DFT results

r²SCAN+D3(BJ)-ATM gives Y3ScC2Se2(11-20) (space group P3m1) (slab thickness = 7.3 Å) an ionisation energy of 3.8 eV.

PBEsol predicts that the (010) surface of Rb2HOCl (space group P21/m) (6.6 Å film) has an ionisation energy of 4.2 eV.

HISS predicts that VSnSe4 (space group P-1) has a DOS near E_F (about ±0.4 eV) of 0.394 states/eV per atom, a spin polarization near E_F of 43.84 % and a largest local magnetic moment (spin contribution) of 1.922 Bohr magnetons.

PBEsol predicts that Na3BiO4 (space group I4/mmm) (remark: doubtful: it relaxed to a cell whose proportions differ from the given one's by over 8%) has a cell volume per atom of 13 Å^3/atom. In the lab, Na3BiO4 (P2/c) shows a volume of 13.08 Å³/atom (diffraction).

r²SCAN gives the (100) surface of CsRbCaCl4 (space group I4mm) (5.3 Å film) an ionisation energy of 6.7 eV.

vdW-DF3-opt1 gives Cs2SnZn2Te4(010) (space group C2/m) (slab thickness = 6.7 Å) a calculated min. direct gap of 1.215 eV.

PBEsol gives Ta_{Sb}^0 in Ti2TaSb (space group P4_2/mmc) (32-atom host supercell) a DOS near E_F (about ±0.4 eV) of 1.196 states/eV per atom.

PBEsol predicts that V_{Si}^0 (site 3 of 11) in Ge4Si11C (space group Pm) (32-atom host supercell) has a DOS near E_F (about ±0.4 eV) of 0.109 states/eV per atom.

HSE06 gives Zr_{Ti} in PbTi2SnO6 (space group Amm2) (on 1 of 8 sublattice sites) a lattice parameter a of 3.820 Å, a lattice constant b of 7.611 Å, a lattice parameter c of 9.521 Å, a mean distance between the dopant and its 5 nearest neighbours of 2.044 Å and a relative change in volume per atom of 1.211 %.

rev-vdW-DF2 gives lutetium dodecaboride(001) (space group Fm-3m) (slab thickness = 11.1 Å) a DOS near E_F (about ±0.2 eV) of 0.174 states/eV per atom.

mTASK predicts that InAl4As3Sb2(010) (space group Imm2) (slab thickness = 8.4 Å) has a calculated min. direct gap of 2.269 eV.

r²SCAN+rVV10 predicts that the (001) surface of Nb4CrN5 (space group I4/m) (6.5 Å film) has a γ_surf of 1.9 J m-2.